Calculated properties

Compound, Space group, System, Theory, Remark, Result, measured
Sr6CN2Te, P4/mmm, -, PET-OMAD-S (machine-learned potential), -, bulk modulus K 45 GPa, -
SbB3N4, Imm2, at 3 GPa, r2SCAN+SOC, -, electronic density of states near the Fermi level (within about 0.2 eV) 0.195 states/eV per atom, -
ZnCs2Br4, Pnma, -, r2SCAN, -, lattice constant a 10.30 Å; unit cell dimension b 7.745 Å; c 13.54 Å; ρ_calc 4.001 g/cm³; mean nearest-neighbour (NN) spacing 2.777 Å; distance from zinc to the closest atom in its first coordination shell 2.403 Å, "a = 10.196, b = 7.77, c = 13.517 Å (diffraction, on the paper's own axes)"
MoAsI, Pnma, -, PBE+D3(BJ), -, ΔHf -0.08 eV/atom, -
AlGaSb2, P-4m2, at 4 GPa, PBE, -, volume 28.1 Å^3/atom, -
In2PSb, R3m, -, PBEsol, -, lattice constant a 4.366 Å; c 21.52 Å; ρ_calc 5.363 g/cm³; mean nearest-neighbour (NN) spacing 2.613 Å, -
Hg3CdSe4, P-43m, -0.5% biaxial strain in the (001) plane, PBEsol, without LO-TO splitting, maximum zone-center phonon frequency (no LO-TO splitting) 179 cm^-1, -
In2SeS, P-6m2, -, PBE+D3(BJ), -, lowest Γ-point phonon frequency excluding acoustic modes (imaginary reported as negative) 21.75 cm^-1, -
PbPS3, P21/c, on the lattice of PbPSe3, mBJ, -, hole effective mass (harmonic mean over directions) 3.266 m_e, -
brookite TiO2, -, "+1% biaxial strain in the (001) plane, other dimensions held", RPBE, -, electron band mass 1.83 m_e, "unstrained TiO2 (anatase, I41/amd): electron mass = 1 m_e (single crystal)"
Mn5S4Se, R3m, -, LAK, -, maximum atom-resolved spin moment 4.469 μB, -
Mo2WNbSe8, P-6m2, -1.5% uniaxial strain along [1-100], rev-vdW-DF2, -, electronic density of states near the Fermi level (within about 0.4 eV) 0.262 states/eV per atom, -